Computed values

When SrAuAs(11-20) (P-6m2, No. 187) (6.7 Å thick film) is calculated with DFT (PBEsol), the surface energy is 0.89 J/m².

We ran hybrid DFT (HSE06) on CaZr5N6(010) (C2/m, No. 12) (14.6 Å thick film) and found that its calculated energy gap is 0.00 eV.

We ran DFT (r2SCAN) on Sc7Co2S2(010) (Imm2, No. 44) (13.5 Å thick film) and found that its electron work function is 3.83 eV.

When Nb2Se3 (P3m1, No. 156) is calculated with DFT (r2SCAN) (remark: doubtful: it includes the strain energy of another functional's geometry), the ΔE_f is -0.93 eV atom⁻¹.

When In6AlAs4Sb3 (Cm) is calculated with DFT (r2SCAN), the cell parameter a is 7.653 angstrom, the b-axis length is 4.414 angstrom and the lattice parameter c is 25.43 angstrom.

When a neutral Rh-on-Au antisite (next to 2 Au and 6 Bi) in RhAu2Bi4 (C2/m) (28-atom cell) is calculated with r²SCAN+SOC, the N(E) within ~0.4 eV of E_F is 0.473 states/eV per atom.

When beta-niobium hemicarbide(11-20) (10.8 Å thick film) is calculated with HISS, the calculated energy gap is 0.00 eV. Experimentally, bulk NbC0.5 (alloy, orthorhombic) has a band gap of 0 eV (a metal, no gap).

When Al substituting for Pt in LaPtAs (P63/mmc, No. 194) (on 1 of 8 sublattice sites) is calculated with HISS, the N(E) within ~0.4 eV of E_F is 0.357 states/eV per atom.

When the (010) surface of La2AlSi (Amm2) (4.5 Å film) is calculated with DFT (PBEsol) (remark: doubtful), the N(E) within ~0.2 eV of E_F is 1.255 states/eV per atom.

We ran DFT (PBEsol) on BiNbO4 (I41/a) (remark: without LO-TO splitting) and found that its highest-frequency Γ mode without LO–TO splitting is 769 1/cm. Measurements on BiNbO4 (Pnna) find a highest zone-centre phonon of 894 cm⁻¹ (powder, Raman scattering at room temperature).

We ran DFT (PBEsol) on NbVO5(100) (P4/nmm, No. 129) (10.2 Å thick film) and found that its ionisation energy is 7.29 eV.

We ran hybrid DFT (HSE06) on a neutral Ga vacancy (next to 2 Ga) in Sr3PdGa3 (P-1, No. 2) (periodic cell with 28 atoms) and found that its N(E) within ~0.4 eV of E_F is 0.558 states/eV per atom.